Formula, Space group, System, observed, Method, Remark, Result
zinc blende CdS, -, -, "CdS (hexagonal, P63mc): shear modulus 15 GPa (293 K, polycrystal average from single-crystal data), Young's modulus 42 GPa (293 K, polycrystal average from single-crystal data), Poisson's ratio 0.38 (polycrystal, 293 K)", PBEsol+D3(BJ), -, shear modulus (Hill average) 16.45 GPa; Young's modulus (Hill average) 45.67 GPa; elastic constant C11 80.74 GPa; elastic constant C12 62.06 GPa; elastic constant C44 24.01 GPa; Poisson's ratio (Hill average) 0.389
InAlTe2, R-3m, "neutral indium-on-aluminum antisite, 28-atom cell, from the pure elements", -, PET-OMAD-S (machine-learned potential), -, defect formation energy 0.18 eV
beta-Sn3N4, P63/m, "(0001) surface, 6.9 Å film", -, PBEsol, -, surface energy 1.38 J/m2
Hf3Sb2S3(10-10) slab, P-62m, 18.8 Å film, -, LAK, doubtful: it includes the strain energy of another functional's geometry, surface energy 0.95 J/m2
HfN(10-10) slab, P6_3/mmc, 8.1 Å film, -, RPBE, -, density of states within about 0.2 eV of the Fermi level 0.329 states/eV per atom
TaNbC2(11-20) slab, R-3m, 7.9 Å film, -, PBE, -, work function 3.90 eV
2H-CuGaO2, P6_3/mmc, "neutral missing gallium atom, 32-atom cell, from the pure elements", -, AM05, doubtful: it includes the strain energy of another functional's geometry, defect formation energy 6.89 eV
MgH2WO5, P-1, -, -, PBEsol, -, energy of formation -2.01 eV/atom
ScGa2AlN4, P3m1, "Hf substituting for Sc, 1 in 4", -, PBE, -, lattice constant a 3.271 Å; lattice constant c 10.59 Å; mean distance from the doped site to its 4 nearest neighbours 2.049 Å; change in volume per atom 0.610 %
NbP2O7, Pa-3, "V substituting for Nb, 1 in 4", -, LDA, -, net spin moment of the cell 3.548 μB; largest spin moment on one atom 1.997 μB
Sc4AlGaN6, C2/m, -, -, PET-OMat-S (machine-learned potential), -, volume 10.8 Å³/atom
Ti2TaNbSi8, Cm, "neutral missing silicon atom (site 5 of 6), 24-atom cell, from the pure elements", -, LDA, doubtful: it includes the strain energy of another functional's geometry, defect formation energy 0.19 eV
Cu2InAlO4, C2/m, -, -, WC, -, mean electron mass 0.47 m_e
BaSrMgTeO6, F-43m, -, -, HSE06@PBE, -, computed widest gap near the Fermi level 4.033 eV; computed gap between filled and empty levels 4.033 eV
GeSiO4, P-42_1m, "neutral hydrogen interstitial defect, 24-atom cell", -, PBEsol, -, largest shift of a host atom 0.246 Å
TaW2N3(10-10) slab, P-62m, 12.9 Å film, -, PBEsol, -, work function 4.59 eV
CoAg(11-20) slab, P-6m2, 8.1 Å film, -, PBE, -, surface energy 0.88 J/m2
MgAl, R-3m, -, -, PBEsol, -, density of states within about 0.4 eV of the Fermi level 0.426 states/eV per atom; shear modulus (Hill average) 24.40 GPa; Young's modulus (Hill average) 63.83 GPa; elastic constant C11 85.18 GPa; elastic constant C12 39.70 GPa; elastic constant C13 38.18 GPa
GeTi2SnO8, R3m, -, -, AM05, doubtful: it includes the strain energy of another functional's geometry, energy of formation -2.21 eV/atom
WMoSSe3, P3m1, "neutral molybdenum-on-tungsten antisite, 24-atom cell, from the pure elements", -, PET-OMat-S+D3(BJ) (machine-learned potential), -, defect formation energy -0.37 eV
HfTiC, R3m, -, -, PBEsol, -, density of states within about 0.2 eV of the Fermi level 0.575 states/eV per atom; mean Fermi velocity 3.266 10⁵ m/s
WMoN2, P3m1, "neutral Mo vacancy (site 2 of 2), 32-atom cell", -, LDA, -, mean outward shift of the defect site's first shell of neighbours 0.002 Å; largest shift of a host atom 0.101 Å
InBP2, P-4m2, "aluminum-on-boron substitution, 1 in 8", -, HSE06@PBE, -, computed widest gap near the Fermi level 1.038 eV; computed gap between filled and empty levels 1.038 eV
MgZn3Te4, P-43m, -, "MgZn3Te4 (alloy, F-43m): band gap 2.4 eV (UV-vis-NIR transmittance)", revPBE, -, computed band gap 1.35 eV
PtSTe, P3m1, -, -, PET-MAD-S 1.6 (machine-learned potential), doubtful: it includes the strain energy of another functional's geometry, energy of formation -0.37 eV/atom
PbI2, P6_3mc, "ultrathin sheet, 3 layers", -, PBE+D3(BJ), -, electron affinity 3.84 eV
Al6C3SeS2, -, "thin film exposing the (10-10) face, about 10 Å thick ({11-20} on the underlying hexagonal axes), with In for the outermost Al", -, PBEsol, -, electron affinity 3.66 eV
ZrTi3O8, Pm, "neutral titanium self-interstitial, 24-atom cell, from the pure elements", -, PBEsol, -, defect formation energy 0.43 eV
Ta3Co3Ge2Si, P-62m, -, -, revPBE, doubtful: it includes the strain energy of another functional's geometry, energy of formation -0.36 eV/atom
InBAsP, I2_12_12_1, -, -, LAK, doubtful: it includes the strain energy of another functional's geometry, energy of mixing from InBAs2 and InBP2 in the P-4m2 structure 1.501 meV/atom
MoSSe, Pnma, "neutral missing sulfur atom, 24-atom cell", "MoSSe (P3m1): optical gap 1.78 eV (film, 1 layer, 0 K, photoluminescence of the neutral exciton)", rVV10, -, computed widest gap near the Fermi level 0.235 eV; computed gap between filled and empty levels 0.235 eV
In2SeS, -, ultrathin sheet, -, HSEsol, -, computed widest gap near the Fermi level 2.291 eV; computed gap between filled and empty levels 2.291 eV